First-principles data

Calculations on the (0001) surface of Cs2Sr2Te3 in R-3m with band alignment in G0W0 (on r²SCAN's bands) yield an ionisation energy by G0W0 of 2.50 eV and an electron affinity by G0W0 of -0.58 eV.
With r²SCAN+rVV10, we obtain for the (001) surface of TlAlS2 in C2/c a semilocal ionisation energy of 5.91 eV and a semilocal electron affinity of 3.74 eV.
With DFT (r2SCAN), we obtain for O52Si27 in C2, no. 5 a net moment of 0.0 μB per atom.
Calculations on the point defect Zr_Nb in bismuth niobate (BiNbO4) in P2/c, no. 13 with a hydrogen-like model (on r²SCAN's band mass) (remark: a hydrogen-like estimate) yield a dopant acceptor level above the valence-band top of 0.00 eV and a defect's deepest level, from the nearer band edge of 0.00 eV.
With DFT-PBEsol, we obtain for AlGa2Ni3 in Cmmm, no. 65 a density of 8.03 g/cm³, an energy above competing phases of 22 meV/atom and a states at Fermi level of 0.40 per eV per atom.
With PBEsol, at the ground state's structure, we obtain for Sr3Al2Si3O12 in Ia-3d an estimated depth of Ce³⁺'s 5d level below the conduction band of 1.10 eV.
With r²SCAN+rVV10, we obtain for OsRuTe4 in P2_1/c, no. 14 a net moment of 0.0 μB per atom.
With r²SCAN+rVV10, we obtain for vanadium dioxide (VO2) in P6_3/mmc, no. 194 a volume of 10 Å³ per atom. Measurements on VO2 (P21/c) find a volume of 9.79 Å³/atom (diffraction).
With r²SCAN+rVV10, we obtain for gold (Au) in Pm-3n, no. 223 a net moment of 0.0 μB per atom.
Calculations on Lu3GaN in Pm-3m with DFT (r2SCAN) yield an energy of formation of -1.1 eV per atom.
Calculations on ZrCuSi2 in P4/nmm with DFT (r2SCAN) yield an energy of formation of -0.5 eV per atom.
Calculations on gallium (Ga) in Fm-3m, no. 225 with DFT (r2SCAN) yield a density of 6.47 g/cm³, a cohesive energy of 2.70 eV/atom and a states at Fermi level of 0.40 per eV per atom. As measured, Ga (Cmce) has a cohesive energy of 2.81 eV per atom (0 K). As measured, Ga (orthorhombic, Cmce) has a density of 5.904 g/cm³ (302.8 K, solid).
Calculations on a (10-11) slab of CuO2Ti4 in P6_3/mmc, no. 194 with DFT (r2SCAN) yield a work function of 3.7 eV.
With DFT (r2SCAN), we obtain for a (0 0 1) slab of CoGaMgO4 in Imma, no. 74 (remark: with the H2O split) an adsorption energy of H2O on a metal or metalloid ion of -1.58 eV and an adsorption energy of CO on a metal or metalloid ion less that of H2O of 0.15 eV.
With DFT (r2SCAN), we obtain for ZnSO4 in Pnma a density of 3.91 g/cm³, an energy above competing phases of -50 meV/atom and a cohesive energy of 4.20 eV/atom. Measurements on ZnSO4 (Pnma) find a density of 3.8 g/cm³ and a cohesive energy of 2389 kJ/mol (atomisation enthalpy at 298 K).
With DFT (r2SCAN), we obtain for Ba3Bi4K5O24Zr4 in P-43m, no. 215 a density of 6.23 g/cm³, an energy above competing phases of 7 meV/atom, a cohesive energy of 5.10 eV/atom and a states at Fermi level of 0.37 per eV per atom.